Computed values

HSE06 gives LiBC4N4 [P-43m, cubic] a calculated VBM–CBM gap of 8.03 eV.

r2SCAN+U+rVV10 predicts that Ra3Cr2WO9 [R-3m] has a net spin moment of 0.00 Bohr magnetons per atom.

r²SCAN gives Sr4Mn2Cr2O11 [I4mm, tetragonal] a ΔEf of -2.65 eV atom⁻¹.

r2SCAN+U gives CeNiF6 [R-3, rhombohedral] a ρ_calc of 4.32 g/cm^3 and an energy above the lowest-energy combination of other phases of 42 meV per atom.

r2SCAN+D4 predicts that I2O5 [C2/c, monoclinic] has a net spin moment of 0.00 Bohr magnetons per atom.

r2SCAN+U predicts that CuFeSiO4 [Imma, orthorhombic] has a ΔEf of -1.94 eV atom⁻¹.

PBE gives DyTl [Pm-3m, cubic] a ρ_calc of 11.13 g/cm^3, an energy above the lowest-energy combination of other phases of -20 meV per atom and a density of states at the Fermi level of 0.81 per eV per atom.

r²SCAN gives AcPtH5 [P21, monoclinic] a volume per atom of 11.6 Å^3/atom.

r²SCAN predicts that Lu2Zn17 [R-3m, rhombohedral] has a volume per atom of 15.2 Å^3/atom. Experiment gives Lu2Zn17 (R-3m) a volume of 15.85 Å³/atom (diffraction).

HSE06 gives KCd4As3 [R-3m] a calculated min. direct gap of 0.08 eV.

PBE gives NbNi8 [I4/mmm] a calculated VBM–CBM gap of 0.00 eV.

r²SCAN gives MgZn2N2 [P-3m1] a volume per atom of 10.9 Å^3/atom.